DFT results

Zn₂PoO₃Br₂ (space group No. 56)
functional: r2SCAN+rVV10
enthalpy of formation: -1.22 eV per atom

K₂NaNb₂O₂(PO₄)₃ (space group No. 9)
functional: r2SCAN
enthalpy of formation: -2.58 eV per atom

HgIn (space group No. 164)
functional: r2SCAN+rVV10
enthalpy of formation: 0.00 eV per atom

MgZrTc₄ (space group No. 216)
functional: r2SCAN
enthalpy of formation: -0.14 eV per atom

Cu₂Al (space group No. 189)
functional: r2SCAN
enthalpy of formation: -0.17 eV per atom
observed: Cu2Al (γ): formation enthalpy -0.238 eV/atom

Be₃WN₄ (space group No. 31)
functional: r2SCAN
enthalpy of formation: -0.98 eV per atom

Li₂MgGeS₄ (space group No. 31)
functional: r2SCAN
enthalpy of formation: -1.20 eV per atom

Hg₃I (space group No. 43)
functional: r2SCAN+rVV10
enthalpy of formation: -0.09 eV per atom

ordered Hg₀.₅Zn₁.₅GeS₄ (space group No. 5)
functional: r2SCAN
enthalpy of formation: -0.61 eV per atom

ThPtAu (space group No. 63)
functional: r2SCAN
enthalpy of formation: -0.93 eV per atom

Sr₂MgO₂Cl₂ (space group No. 139)
functional: r2SCAN+rVV10
enthalpy of formation: -2.99 eV per atom

Sc₂AsTe (space group No. 194)
functional: r2SCAN
enthalpy of formation: -1.55 eV per atom

Li₂CdTeI₂ (space group No. 44)
functional: r2SCAN+rVV10
enthalpy of formation: -1.00 eV per atom

Y₃Ru₂Ge₃ (space group No. 63)
functional: r2SCAN
enthalpy of formation: -0.85 eV per atom

ZrCuH₃ (space group No. 63)
functional: r2SCAN
enthalpy of formation: -0.35 eV per atom

NbO₂F (space group No. 123)
functional: r2SCAN+rVV10
enthalpy of formation: -2.96 eV per atom

Rh₄As₃Te₅ (space group No. 146)
functional: r2SCAN
enthalpy of formation: -0.50 eV per atom

antifluorite Li₂O
functional: PBEsol
enthalpy of formation: -1.87 eV per atom
observed: formation enthalpy -598 kJ/mol (298 K, Kubaschewski thermochemical tables)

Li₄CaSb₂ (space group No. 194)
functional: r2SCAN
enthalpy of formation: -0.85 eV per atom

AgAu₃O₆ (space group No. 88)
functional: r2SCAN+rVV10
enthalpy of formation: -0.10 eV per atom

Li2Mg2In (space group R-3m)
functional: r2SCAN
enthalpy of formation: -0.22 eV per atom

YMgPb (space group I4/mmm)
functional: r2SCAN
enthalpy of formation: -0.57 eV per atom

Mg₂Rh₄TlSn (space group No. 166)
functional: r2SCAN
enthalpy of formation: -0.51 eV per atom

NaAg₂PS₄ (space group No. 121)
functional: r2SCAN
enthalpy of formation: -0.53 eV per atom

K2PbSnO3 (space group R3m)
functional: HSE06
enthalpy of formation: -1.31 eV per atom

K₂Ti(BO₃)₂ (space group No. 166)
functional: HSE06
enthalpy of formation: -2.59 eV per atom

Ac₂NiPd (space group No. 12)
functional: r2SCAN
enthalpy of formation: -0.50 eV per atom

CaBe2Si2 (space group I4/mmm)
functional: r2SCAN+rVV10
enthalpy of formation: -0.27 eV per atom

ZnAsSe3 (space group R-3)
functional: r2SCAN+rVV10
enthalpy of formation: -0.26 eV per atom

Rb₂LiGaF₆ (space group No. 225)
functional: r2SCAN
enthalpy of formation: -3.09 eV per atom

Y₂MgSbPo₂ (space group No. 164)
functional: r2SCAN+rVV10
enthalpy of formation: -1.14 eV per atom

CaAl2Si2-type BaCd₂As₂
functional: r2SCAN
enthalpy of formation: -0.81 eV per atom